MACE-MPA-0 (machine-learned potential) run on Hf6GaBi2 [P-62m, no. 189], v_{Hf}[0] (11-fold site), relative to the pure elements, supercell of 27 atoms finished: formation energy = 1.68 eV
TM run on PtPd2Te4Se2 [Cm], S substituting for Se (next to 3 Pd), 1 in 6 (remark: doubtful: it includes the strain energy of another functional's geometry) finished: energy of substitution = 0.14 eV
MVS run on VPt2SSe5 [Cm, no. 8], atomically thin sheet, thickness 1 layer (remark: doubtful) finished: electron affinity χ = 5.18 eV
PBEsol run on MnV3Cr3Ru [Pmmm] finished: incompressibility = 265 GPa
HSE06 run on wolframite-type nickel molybdate, Co_{Mo}, 1 out of 4 finished: calculated largest Eg near the Fermi energy = 0.451 eV, calculated energy gap between occupied and unoccupied states = 0.451 eV, total spin moment per cell = 7 μ_B, largest single-site spin moment (m_max) = 1.598 μ_B; vs expt.: undoped NiMoO4 (P2/c): band gap 1.7 eV (polycrystal, 295 K, optical reflectance edge)
PBEsol run on Ti5RhCo4 [P4/mmm, no. 123] finished: elastic constant C33 = 237.9 GPa, elastic constant C44 = 61.83 GPa, largest single-site spin moment (m_max) = 0.720 μ_B, Poisson's ratio from the Hill-averaged bulk and shear moduli = 0.369, vL (polycrystal) = 5.888 km/s, S-wave velocity of the polycrystalline material = 2.678 km/s
vdW-DF-cx run on Rb4Sn2Te9I [P1, no. 1], distant dopant pair finished: calculated largest Eg near the Fermi energy = 0.332 eV, calculated energy gap between occupied and unoccupied states = 0.332 eV
OFR2 run on CaTaPd6 [P4/mmm, no. 123], In_{Pd} (next to 4 Ca and 8 Pd), 1 out of 24 (remark: doubtful) finished: DOS within ~0.4 eV of EF = 0.195 states/eV per atom
LDA run on Mg4AlSn [P4/mmm, no. 123], Hg_{Al}, 1 out of 4 (remark: doubtful: it includes the strain energy of another functional's geometry) finished: energy of substitution = -1.11 eV
r2SCAN run on Ru5Pt(11-20) [P-6m2, no. 187], 5.4 Å thick film finished: mean nearest-neighbour distance = 2.516 Å, film thickness measured between the outermost atomic centers = 4.042 Å, shortest interatomic distance = 2.454 Å
r2SCAN run on trirutile MgBi2O6, Sc_{Bi}, 1 out of 8 finished: lattice parameter a = 4.845 Å, c-axis lattice parameter = 9.738 Å, avg. dopant–NN distance (6 neighbors) = 2.105 Å, volume change per atom = -0.133 %
r2SCAN run on In2GaAs2Sb [P1, no. 1] finished: lattice parameter a = 4.321 Å, b-axis length = 8.663 Å, c-axis lattice parameter = 9.678 Å
r2SCAN run on BaSr2Sc2O6 [I4/mmm, no. 139], Mg_{Sr}, 1 out of 6 finished: lattice parameter a = 4.073 Å, c-axis lattice parameter = 20.75 Å, volume change per atom = -0.819 %
PBEsol run on CrCo5 [Cm], (010) surface, 3.7 Å film (remark: doubtful) finished: mean nearest-neighbour distance = 2.296 Å, film thickness measured between the outermost atomic centers = 2.365 Å, shortest interatomic distance = 1.978 Å
PBEsol run on L10 PtHg(110), 4.2 Å thick film finished: surface energy per unit area = 1.10 J/m2
HSE06 run on Al4N3P [Pm], Sb substituting for P, 1 in 4 finished: calculated largest Eg near the Fermi energy = 0.935 eV, calculated energy gap between occupied and unoccupied states = 0.604 eV
PBEsol run on MgInVCl6(11-20) [P312, no. 149], 6.3 Å thick film (remark: doubtful: the result may have an error that comes from the set-up or the analysis) finished: largest single-site spin moment (m_max) = 1.696 μ_B
r2SCAN run on Pt4PdNi3Ge8 [Cm, no. 8], Cu_{Ni} (site 3 of 3), 1 out of 6 finished: energy of substitution = 0.94 eV
HSE06 run on Sr2MgIr3Sb4 [P-4m2, no. 115], Sb_{Ir}[0] (4-fold site), 30-atom supercell finished: DOS within ~0.4 eV of EF = 0.312 states/eV per atom
PBEsol run on Mn4Fe2PtNi3(110) [P4mm, no. 99], 6.0 Å thick film (remark: doubtful: the cells may be in different spin or electronic states, so their differences needn't come from the stated change) finished: surface energy per unit area = 2.33 J/m2
MACE-MPA-0 (machine-learned potential) run on MnCo2Ni5 [Fmm2] finished: incompressibility = 186 GPa
LDA run on Y6MoSb2(10-10) [P-62m, no. 189], 14.0 Å thick film (remark: doubtful: it includes the strain energy of another functional's geometry) finished: surface energy per unit area = 1.00 J/m2
r2SCAN run on Sc4Zn3Si(10-10) [R-3m, no. 166], 6.7 Å thick film finished: mean nearest-neighbour distance = 2.752 Å, film thickness measured between the outermost atomic centers = 5.668 Å, shortest interatomic distance = 2.676 Å
r²SCAN+SOC run on Ir4InSe8 [I-4m2, no. 119], In_{Se}[0] (3-fold site), 26-atom supercell finished: DOS within ~0.4 eV of EF = 0.228 states/eV per atom